Simulation summary

ClF₅K₃Rh [No. 8] was studied in vdW-DF-cx (remark: doubtful), where its average electron effective mass equals 3.84 m_e.

AlBiHfPt₂Zr [No. 82] (uniaxial [001] strain of +1%) was studied in DFT-r2SCAN, where its average electron effective mass equals 0.69 m_e.

Within MACE-MPA-0 (machine-learned potential), Ru₄Ti₅W [No. 123] is found to have an incompressibility of 213 GPa.

vacancy-ordered double perovskite Rb2PtCl6 [Fm-3m] (-0.5% biaxial strain in the (001) plane) was studied in GW (G₀W₀@HSE06), where its calculated lowest direct band-gap energy E_dir equals 4.760 eV.

Within DFT-PBEsol, AuCoNa₂O₄ [No. 6] (ε_biax = +1% in the (100) plane) is found to have a unit cell dimension a of 3.623 Å, a length of lattice vector b of 5.652 Å, a c of 5.842 Å, a ρ of 5.342 g/cm³, a mean nearest-neighbour distance of 1.984 Å and a shortest bond length from Na to its first coordination sphere of 2.342 Å.

Nb₃Se₂ [No. 139] was studied in r2SCAN+D3(BJ), where its electronic density of states near the Fermi level (within about 0.2 eV) equals 0.395 states/eV per atom.

Within DFT-HSE06, ordered MgHf₀.₅Ti₀.₅N₂ [No. 1] (remark: doubtful: the cells may differ in a second way, such as a distortion that only some of them made, so their differences needn't come from the stated change) is found to have an energy relative to the P2/m ordering of -5.725 meV per atom.

Al₅CoCu₂Ni₂ [No. 99] was studied in DFT-PBEsol, where its volume per atom equals 12.1 A^3/atom.

Within r2SCAN+rVV10, Mo5Ir3Ni2 [Cm] (at 10 GPa) is found to have an electronic density of states near the Fermi level (within about 0.2 eV) of 0.827 states/eV per atom.

C₆H₃Cl₂NO₂ [No. 11] (under 2 GPa) was studied in PET-OMat-S+D3(BJ) (machine-learned potential), where its lowest q = 0 optical phonon frequency ν_opt (minus sign if imaginary) equals 40.80 1/cm.

Au₈In₂PbSb₄Sn [No. 65] (applied [100]–[010] shear of +1.5%) was studied in DFT-PBEsol, where its electronic density of states near the Fermi level (within about 0.4 eV) equals 0.432 states/eV per atom, its total energy per atom referenced to zero strain equals -0.025 meV per atom and its shear stress τ equals -0.023 GPa.

Within r2SCAN+rVV10, ordered W₀.₅Mo₀.₅AsBr [No. 156] is found to have an average electron effective mass of 0.51 m_e.

BV₂ [No. 140] (under 20 GPa) was studied in DFT-r2SCAN, where its volumetric strain equals -6.625 %.

Within DFT-HSE06, 18R-zinc sulfide [No. 160] (remark: doubtful: it includes the strain energy of another functional's geometry) is found to have a ΔH_f of -0.94 eV per atom. When ZnS (F-43m) is measured, the formation enthalpy is -206 kJ/mol (298 K, thermochemical tables).

Within SevenNet-l3i5 (machine-learned potential), GaInMgO₄ [No. 160] is found to have an elastic modulus C44 of 61.65 GPa, a Poisson's ratio (Hill) of 0.327, a polycrystalline longitudinal sound velocity of 6.371 km/s, a polycrystalline shear wave velocity of 3.228 km/s and a θ_D from elastic constants of 469.6 K.

Al₄As₅In₂Sb [No. 156] was studied in DFT-r2SCAN, where its calculated lowest direct band-gap energy E_dir equals 0.870 eV.